First-principles data

compound, symmetry, system, functional, remark, result, experiment
Hf2CN, P4/mmm, -, MACE-MPA-0 (machine-learned potential), -, volume 12 Å³ per atom, -
open-framework elemental silicon (Si24), -, -, GGA-PBEsol, -, lattice constant a 3.825 Å; lattice constant b 10.70 Å; lattice constant c 12.65 Å, "a = 3.818, b = 10.692, c = 12.637 Å (powder X-ray diffraction, on the paper's own axes)"
tungsten vanadium sulfide (WVS4), P-6m2, "P substituting for S (next to 3 V), 25% P doping", PBE+D3(BJ), -, lattice constant a 3.104 Å; lattice constant c 11.87 Å; mean distance from the doped site to its 3 nearest neighbours 2.433 Å; change in volume per atom -2.698 %, -
FeGeSi, Ima2, -, GGA-PBEsol, -, volume 13 Å³ per atom, -
In3PAs2, C2221, "(110) slab, 5.7 Å thin film", GGA-PBEsol, -, electron affinity 3.6 eV, -
In2NP, P3m1, "(11-20) slab, 5.7 Å thin film", PBE+D3(BJ), -, electron affinity 4.6 eV, -
Hf4C3N, Pm-3m, "neutral C vacancy, 32-atom cell, μ_i = μ_i(pure element)", LAK, doubtful: it includes the strain energy of another functional's geometry, formation energy 1.8 eV, -
CdTiCl6, -, "Nb substituting for Ti in a sheet, 1 in 4", GGA-PBEsol, -, substitution energy 1.6 eV, -
Fe5Ni2 intermetallic, C2/m, "(100) slab, 4.1 Å thin film", GGA-PBE, -, work function 4.3 eV, -
magnesium mercury sulfide (MgHgS2), R3m, -, GLLB-SC, -, calculated band gap 1.8 eV, -
α-titanium, -, "(10-10) slab, 20.1 Å thin film", LDA, -, work function 3.9 eV, Ti (P63/mmc): work function 4.33 eV
Mg2Ag4SiGeTe8, C2, -, LDA, doubtful: the gap is so narrow that the bands may be inverted, electron effective mass 0.07 electron masses, -
BiSbI6, R3, -, GLLB-SC, -, electron effective mass 0.55 electron masses, -
Ti2AlC MAX phase, P63/mmc, "Ta substituting for Ti, 1 in 16", PET-OMat-S (machine-learned potential), -, substitution energy 0.1 eV, -
aluminum gallium phosphide (Al2GaP3), Cmc21, -, MACE-MPA-0 (machine-learned potential), -, energy of mixing from GaP and AlP in the P63mc structure 4.127 meV/atom, -
diamond-cubic Ge, Fd-3m, -, Tersoff (force field), -, bulk modulus 76 GPa, bulk modulus 76 GPa (isotropic aggregate from single-crystal elastic data)
magnesium zinc oxide (Mg3Zn5O8), Amm2, "neutral Zn vacancy (site 1 of 3), 32-atom cell, μ_i = μ_i(pure element)", MACE-MPA-0 (machine-learned potential), -, formation energy 4.5 eV, -
antifluorite diberyllium boride, Fm-3m, "(311) slab, 11.0 Å thin film", PBEsol+D3(BJ), doubtful: it includes the strain energy of another functional's geometry, surface energy 3.7 J/m², -
cesium selenide (Cs2Se3), Cmc21, "(100) slab, 12.2 Å thin film", PW91, doubtful: it includes the strain energy of another functional's geometry, surface energy 0.2 J/m², -
indium gallium aluminum oxide (In2GaAlO6), R3, -, GGA-PBEsol, -, hole mass (harmonic mean over directions) 1.659 m_e; shear modulus (Hill average) 86.79 GPa; Young's modulus (Hill average) 224.1 GPa; elastic constant C11 348.3 GPa; elastic constant C12 157.6 GPa; elastic constant C13 99.16 GPa, -
titanium indium oxide (Ti3InO6), R3, -, SevenNet-0 (machine-learned potential), -, bulk modulus 109 GPa, -
Al3PAs2, Imm2, "neutral Al vacancy (next to 3 As and 1 P), 30-atom cell", GGA-PBE, "doubtful: the moment doesn't fit the electron count, so bands are partly filled on this k-mesh", net spin moment of the cell 1.239 μB; largest spin moment on one atom 0.196 μB, -
sodium lithium manganese chloride (Na4Li2MnCl8), I4/mmm, "neutral Li on the Na site, cell size N_atoms = 30", r²SCAN, -, net spin moment of the cell 10 μB; largest spin moment on one atom 4.466 μB, -
beta-trisilicon tetranitride, P63/m, "C substituting for N (site 1 of 2), 1/24 substitution", PBE+D4, -, net spin moment of the cell 1 μB; largest spin moment on one atom 0.356 μB, -